According to r2SCAN-L, Au2Sr2Ge3 (space group Cmcm, #63) has a DOS within ~0.4 eV of EF of 0.331 states/eV per atom. According to DFT-HSE06, the (110) surface of beta-CuRbC2 (12.6 Å thick layer) has an avg. NN distance rNN of 1.893 angstrom, a film thickness measured between the outermost atomic centers of 9.658 angstrom and a shortest interatomic distance of 1.242 angstrom. At the DFT-r2SCAN level, the (100) surface of In4GeS3 (space group Pmmn, #59) (8.3 Å thick layer) shows a work function Φ of 4.03 eV. At the DFT-r2SCAN level, the (001) surface of Al12Ru (space group Im-3, #204) (7.5 Å thick layer) shows an avg. NN distance rNN of 2.637 angstrom, a film thickness measured between the outermost atomic centers of 6.241 angstrom and a shortest interatomic distance of 2.562 angstrom. At the PET-OMat-S (machine-learned potential) level, Pt substituting for Ga in Heusler Co2MnGa (space group Fm-3m) (1 in 8) shows a substitution energy E_sub of 1.34 eV. According to HISS, Ba2LaRuO6 (space group P-1) (remark: not the ground state; doubtful: differences from other cells or methods may come from unequal k-meshes, smearings or other settings) has a maximum atom-resolved spin moment of 1.975 μ_B. Experiment gives it an ordered moment of 1.96 μB (powder, for Ru, neutron diffraction). According to DFT-HSE06, the (110) surface of ordered Ta2W0.5Mo2.5 (space group P4/mmm, #123) (9.0 Å thick layer) (remark: doubtful) has a DOS within ~0.2 eV of EF of 0.566 states/eV per atom. At the DFT-HSE06 level, Zn6S5Se (space group C222) shows a calculated largest eigenvalue gap in the neighborhood of the Fermi level of 3.170 eV and a calculated energy gap between occupied and unoccupied states of 3.170 eV. At the DFT-PBEsol level, the neutral aluminum vacancy (V_Al) in Al2In3AsSb4 (space group C2, #5) (30-atom supercell, referenced to the pure elements) shows an E_form of 2.46 eV. At the DFT-HSE06 level, Zn2Cu2Sr3As4 (space group P-3m1, #164) shows a DOS within ~0.4 eV of EF of 0.014 states/eV per atom. According to DFT-r2SCAN, the neutral phosphorus vacancy (V_P) (next to 1 Nb, 4 P and 4 Ta) in NbTaSi2P2 (space group P4mm, #99) (24-atom supercell, referenced to the pure elements) has an E_form of 2.52 eV. At the DFT-r2SCAN level, Al4GaIn3Sb8 (space group Pm, #6) shows an electron effective mass of 0.07 m₀. According to DFT-PBEsol, La6Sb2AsTe3 (space group P-1, #2) has a DOS within ~0.4 eV of EF of 0.451 states/eV per atom. According to DFT-HSE06, Zr3MgN (space group Pmmm, #47) has a DOS within ~0.4 eV of EF of 0.428 states/eV per atom. At the r2SCAN+rVV10 level, an iron substitutional on platinum (Fe_Pt) (site 2 of 2) in Pt4SnS10 (space group P-1, #2) (1 of 8 replaced) shows a unit-cell edge length a of 3.553 angstrom, a lattice parameter b of 8.248 angstrom, a c of 10.79 angstrom, an average distance from the impurity site to the 6 nearest atoms of 2.328 angstrom and a relative change in volume per atom of -0.697 %. According to r2SCAN+rVV10, a sheet of VSe2 (space group R3m, #160) (1 monolayer) has a maximum atom-resolved spin moment of 1.128 μ_B. According to HSEsol, In2PdSr2 (space group C2/m, #12) has a DOS within ~0.2 eV of EF of 0.489 states/eV per atom. At the r2SCAN+rVV10 level, the neutral chromium vacancy (V_Cr) in CoMnCrSi (space group F-43m, #216) (32-atom supercell) (remark: doubtful: the run may have ended in a false, metastable or unconverged electronic or spin state) shows a DOS within ~0.4 eV of EF of 0.451 states/eV per atom, a spin polarization near the Fermi level of 54.84 %, a total spin magnetic moment of the cell of 58 μ_B and a maximum atom-resolved spin moment of 3.627 μ_B. At the DFT-HSE06 level, the (110) surface of Co4WTi5 (space group P4/mmm, #123) (8.5 Å thick layer) shows a work function Φ of 4.33 eV. At the vdW-DF-C09 level, the neutral silver vacancy (V_Ag) (next to 9 Ag and 3 Au) in Ag3Au (space group C2/m, #12) (in the silver-rich limit, using a cell of 36 atoms) (remark: doubtful: it includes the strain energy of another functional's geometry) shows an E_form of 1.30 eV. According to DFT-PBEsol, AuMnLa2N (space group P4/mmm, #123) has a heat of formation of -0.79 eV/atom. According to SevenNet-l3i5 (machine-learned potential), Ga3AlIn6P10 (space group Pm, #6) has a heat of formation of -0.30 eV/atom. According to DFT-HSE06, GaIn4Te4Se (space group Imm2, #44) has a DOS within ~0.2 eV of EF of 0.416 states/eV per atom. At the r2SCAN+D3(BJ)-ATM level, Ga4Ca (space group I4/mmm, #139) shows a DOS within ~0.2 eV of EF of 0.173 states/eV per atom.